{"formula": "β-tridymite silica", "sg": "P63/mmc", "case": "+0.8% [0001] uniaxial strain", "xc": "GGA-PBEsol", "lattice constant a [angstrom]": 5.248, "lattice parameter c [angstrom]": 8.651, "density ρ [g/cm³]": 1.934, "nearest-neighbor distance averaged over all atoms [angstrom]": 1.612, "minimum distance from O to its nearest neighbors [angstrom]": 1.611, "maximum first-shell O–neighbour separation r_max [angstrom]": 1.616, "experimental value": "unstrained SiO2 (high tridymite, P63/mmc): density 2.2 g/cm³ (high-temperature form); unstrained SiO2 (β-tridymite, P63/mmc): a = 5.046, c = 8.234 Å"}
{"formula": "MnP2F12", "sg": "I-42d", "xc": "PBE+U", "lattice constant a [angstrom]": 7.442, "lattice parameter c [angstrom]": 15.08}
{"formula": "DyCrSe3", "sg": "Pnma", "xc": "GGA-PBE", "lattice constant a [angstrom]": 8.381, "lattice constant b [angstrom]": 3.876, "lattice parameter c [angstrom]": 13.21}
{"formula": "SiGe7", "sg": "Cm", "xc": "r²SCAN", "lattice constant a [angstrom]": 14.82, "lattice constant b [angstrom]": 3.971, "lattice parameter c [angstrom]": 6.879, "density ρ [g/cm³]": 4.969, "nearest-neighbor distance averaged over all atoms [angstrom]": 2.427, "conventional-cell β [degrees]": 117.6}
{"formula": "KBaTiBiO6", "sg": "F-43m", "case": "at 12 GPa", "xc": "GGA-PBE", "lattice constant a [angstrom]": 8.031, "density ρ [g/cm³]": 6.787, "nearest-neighbor distance averaged over all atoms [angstrom]": 2.133, "K-site bond length averaged over the 12 nearest neighbours [angstrom]": 2.840}
{"formula": "Ti2O3 (titanium(III) oxide)", "sg": "R-3c", "case": "under 15 GPa", "xc": "GGA-PBEsol", "lattice constant a [angstrom]": 4.953, "lattice parameter c [angstrom]": 13.58, "density ρ [g/cm³]": 4.961, "nearest-neighbor distance averaged over all atoms [angstrom]": 1.955, "Ti-site bond length averaged over the 6 nearest neighbours [angstrom]": 1.991, "experimental value": "Ti2O3 (R-3c) at ambient pressure: density 4.486 g/cm³ (298 K); Ti2O3 (corundum, R-3c) at ambient pressure: a = 5.149, c = 13.642 Å (298 K)"}
{"formula": "BaNi2GeAs", "sg": "C2/m", "case": "-1% uniaxial strain along [010]", "xc": "GGA-PBEsol", "lattice constant a [angstrom]": 12.11, "lattice constant b [angstrom]": 4.106, "lattice parameter c [angstrom]": 8.474, "density ρ [g/cm³]": 6.851, "nearest-neighbor distance averaged over all atoms [angstrom]": 2.521, "minimum distance from Ba to its nearest neighbors [angstrom]": 3.300}
{"formula": "Sn5Si3", "sg": "P3m1", "xc": "GGA-PBEsol", "lattice constant a [angstrom]": 4.297, "lattice parameter c [angstrom]": 14.28, "density ρ [g/cm³]": 4.930, "nearest-neighbor distance averaged over all atoms [angstrom]": 2.585, "minimum distance from Sn to its nearest neighbors [angstrom]": 2.606, "maximum first-shell Sn–neighbour separation r_max [angstrom]": 2.823}
{"formula": "NbWSi4", "sg": "C2/m", "case": "-1% isotropic strain within the (001) plane", "xc": "r²SCAN", "lattice constant a [angstrom]": 8.525, "lattice constant b [angstrom]": 3.208, "lattice parameter c [angstrom]": 6.526, "density ρ [g/cm³]": 7.800, "nearest-neighbor distance averaged over all atoms [angstrom]": 2.625, "minimum distance from Si to its nearest neighbors [angstrom]": 2.618}
{"formula": "NiAs-type titanium arsenide", "sg": "P63/mmc", "case": "+0.8% isotropic strain within the (0001) plane", "xc": "r²SCAN", "lattice constant a [angstrom]": 3.700, "lattice parameter c [angstrom]": 5.996, "density ρ [g/cm³]": 5.737, "nearest-neighbor distance averaged over all atoms [angstrom]": 2.610, "minimum distance from Ti to its nearest neighbors [angstrom]": 2.610, "maximum first-shell Ti–neighbour separation r_max [angstrom]": 2.610, "experimental value": "unstrained TiAs (β, NiAs type, P63/mmc): a = 3.64, c = 6.15 Å"}
{"formula": "L12 Pd3Sn", "sg": "Pm-3m", "xc": "GGA-PBE", "lattice constant a [angstrom]": 4.039, "density ρ [g/cm³]": 11.04, "nearest-neighbor distance averaged over all atoms [angstrom]": 2.856, "experimental value": "a = 3.978 Å (ordered Cu3Au type)"}
{"formula": "PdNi7Ge7Si", "sg": "Pm", "case": "-0.8% isotropic strain within the (001) plane", "xc": "GGA-PBE", "lattice constant a [angstrom]": 5.340, "lattice constant b [angstrom]": 3.480, "lattice parameter c [angstrom]": 11.90, "density ρ [g/cm³]": 7.914, "nearest-neighbor distance averaged over all atoms [angstrom]": 2.359, "minimum distance from Ni to its nearest neighbors [angstrom]": 2.285}
{"formula": "K2Fe3SnF12", "sg": "C2/m", "xc": "PBE+U", "lattice constant a [angstrom]": 12.83, "lattice constant b [angstrom]": 7.435, "lattice parameter c [angstrom]": 7.846, "conventional-cell β [degrees]": 123.0}
{"formula": "CsKBr2", "sg": "P-3m1", "case": "+1.5% isotropic strain within the (0001) plane", "xc": "GGA-PBEsol", "lattice constant a [angstrom]": 4.796, "lattice parameter c [angstrom]": 8.311, "density ρ [g/cm³]": 3.328, "nearest-neighbor distance averaged over all atoms [angstrom]": 3.407, "minimum distance from K to its nearest neighbors [angstrom]": 3.348, "maximum first-shell K–neighbour separation r_max [angstrom]": 3.348}
{"formula": "In2GaTe2Se", "sg": "Immm", "xc": "r²SCAN", "lattice constant a [angstrom]": 4.213, "lattice constant b [angstrom]": 6.109, "lattice parameter c [angstrom]": 12.63, "density ρ [g/cm³]": 6.473, "nearest-neighbor distance averaged over all atoms [angstrom]": 2.923, "minimum distance from Se to its nearest neighbors [angstrom]": 2.896}
{"formula": "CsCl-type MgRh", "sg": "Pm-3m", "xc": "GGA-PBEsol", "lattice constant a [angstrom]": 3.084, "density ρ [g/cm³]": 7.201, "nearest-neighbor distance averaged over all atoms [angstrom]": 2.671, "experimental value": "a = 3.099 Å (diffraction)"}
{"formula": "Sc3BSn", "sg": "Pm-3m", "xc": "GGA-PBEsol", "lattice constant a [angstrom]": 4.600, "density ρ [g/cm³]": 4.510, "nearest-neighbor distance averaged over all atoms [angstrom]": 2.491, "minimum distance from B to its nearest neighbors [angstrom]": 2.300, "maximum first-shell B–neighbour separation r_max [angstrom]": 2.300, "experimental value": "a = 4.571 Å (diffraction)"}
{"formula": "AgScP2O7", "sg": "I-4m2", "case": "under 2.5 GPa", "xc": "GGA-PBEsol", "lattice constant a [angstrom]": 3.304, "lattice parameter c [angstrom]": 20.63, "density ρ [g/cm³]": 4.819, "nearest-neighbor distance averaged over all atoms [angstrom]": 1.779, "P-site bond length averaged over the 6 nearest neighbours [angstrom]": 1.745}
{"formula": "Ga2SeS", "case": "2D sheet", "xc": "GGA-PBE", "lattice constant a [angstrom]": 3.731, "nearest-neighbor distance averaged over all atoms [angstrom]": 2.437, "thickness d from the bottommost to the topmost atom [angstrom]": 4.751, "minimum distance from Se to its nearest neighbors [angstrom]": 2.476, "maximum first-shell Se–neighbour separation r_max [angstrom]": 2.476}
{"formula": "Gd2PtAl12", "sg": "P4/nbm", "xc": "PBE+U", "lattice constant a [angstrom]": 5.990, "lattice parameter c [angstrom]": 16.27}
{"formula": "CsAuSe", "sg": "Cmcm", "xc": "GGA-PBEsol", "lattice constant a [angstrom]": 7.139, "lattice constant b [angstrom]": 8.613, "lattice parameter c [angstrom]": 6.900, "density ρ [g/cm³]": 6.401, "nearest-neighbor distance averaged over all atoms [angstrom]": 2.816, "minimum distance from Se to its nearest neighbors [angstrom]": 2.423, "experimental value": "a = 7.165, b = 8.625, c = 6.862 Å (diffraction, on the paper's own axes)"}
{"formula": "KTi2TaO6", "sg": "P4mm", "case": "under 10 GPa", "xc": "GGA-PBE", "remark": "not the ground state", "lattice constant a [angstrom]": 3.875, "lattice parameter c [angstrom]": 7.949, "density ρ [g/cm³]": 5.728, "nearest-neighbor distance averaged over all atoms [angstrom]": 1.993, "minimum distance from K to its nearest neighbors [angstrom]": 2.663, "maximum first-shell K–neighbour separation r_max [angstrom]": 2.746}
{"formula": "Ge2Sb2Te5 (GST)", "sg": "P1", "xc": "GGA-PBE", "lattice constant a [angstrom]": 6.148, "lattice constant b [angstrom]": 7.438, "lattice parameter c [angstrom]": 7.491, "density ρ [g/cm³]": 5.898, "nearest-neighbor distance averaged over all atoms [angstrom]": 2.857, "experimental value": "Ge2Sb2Te5 (phase not stated): density 6.15 g/cm³ (approximate)"}
{"formula": "Fe2AsBr", "sg": "P3m1", "case": "at 4 GPa", "xc": "rVV10", "lattice constant a [angstrom]": 3.547, "lattice parameter c [angstrom]": 6.868, "density ρ [g/cm³]": 5.914, "nearest-neighbor distance averaged over all atoms [angstrom]": 2.423, "Fe-site bond length averaged over the 7 nearest neighbours [angstrom]": 2.454}
{"formula": "W2MoO9", "sg": "Cmmm", "case": "-1.6% isotropic strain within the (001) plane", "xc": "GGA-PBEsol", "lattice constant a [angstrom]": 7.289, "lattice constant b [angstrom]": 12.59, "lattice parameter c [angstrom]": 3.810, "density ρ [g/cm³]": 5.771, "nearest-neighbor distance averaged over all atoms [angstrom]": 1.885, "minimum distance from Mo to its nearest neighbors [angstrom]": 1.873}
{"formula": "InCu7O4", "sg": "P2/m", "case": "+2% uniaxial strain along [001]", "xc": "GGA-PBEsol", "lattice constant a [angstrom]": 4.226, "lattice constant b [angstrom]": 5.726, "density ρ [g/cm³]": 6.259, "nearest-neighbor distance averaged over all atoms [angstrom]": 1.893, "minimum distance from Cu to its nearest neighbors [angstrom]": 1.830, "maximum first-shell Cu–neighbour separation r_max [angstrom]": 1.872}
{"formula": "Sc4VN5", "sg": "R-3m", "xc": "GGA-PBEsol", "lattice constant a [angstrom]": 3.097, "lattice parameter c [angstrom]": 37.94, "density ρ [g/cm³]": 4.754, "nearest-neighbor distance averaged over all atoms [angstrom]": 2.178, "minimum distance from Sc to its nearest neighbors [angstrom]": 2.206, "maximum first-shell Sc–neighbour separation r_max [angstrom]": 2.217}
{"formula": "akimotoite (MgSiO3)", "sg": "R-3", "case": "+3% biaxial strain in the (0001) plane", "xc": "GGA-PBEsol", "lattice constant a [angstrom]": 4.890, "lattice parameter c [angstrom]": 13.40, "density ρ [g/cm³]": 3.603, "nearest-neighbor distance averaged over all atoms [angstrom]": 1.850, "minimum distance from Mg to its nearest neighbors [angstrom]": 2.032, "maximum first-shell Mg–neighbour separation r_max [angstrom]": 2.204, "experimental value": "unstrained MgSiO3 (ilmenite type, R-3): a = 4.728, c = 13.559 Å; unstrained MgSiO3 (ilmenite, R-3): density 3.82 g/cm³ (single crystal)"}
{"formula": "Al3As2Sb", "sg": "Cm", "case": "+2% biaxial strain in the (001) plane", "xc": "r²SCAN", "lattice constant a [angstrom]": 13.96, "lattice constant b [angstrom]": 4.218, "lattice parameter c [angstrom]": 11.52, "density ρ [g/cm³]": 3.819, "nearest-neighbor distance averaged over all atoms [angstrom]": 2.510, "minimum distance from Sb to its nearest neighbors [angstrom]": 2.645}
{"formula": "Nb2CAs MAX phase", "xc": "r²SCAN", "lattice constant a [angstrom]": 3.342, "lattice parameter c [angstrom]": 11.88, "density ρ [g/cm³]": 7.879, "nearest-neighbor distance averaged over all atoms [angstrom]": 2.342, "experimental value": "a = 3.322, c = 11.911 Å (293 K, powder XRD), density 8.05 g/cm³"}
{"formula": "TlMnTiO4", "sg": "Pnma", "xc": "PBE+U", "lattice constant a [angstrom]": 12.27, "lattice constant b [angstrom]": 2.985, "lattice parameter c [angstrom]": 10.90}
{"formula": "TaRuCoAl", "sg": "P4mm", "xc": "GGA-PBEsol", "lattice constant a [angstrom]": 3.067, "lattice parameter c [angstrom]": 5.796, "density ρ [g/cm³]": 11.21, "nearest-neighbor distance averaged over all atoms [angstrom]": 2.587}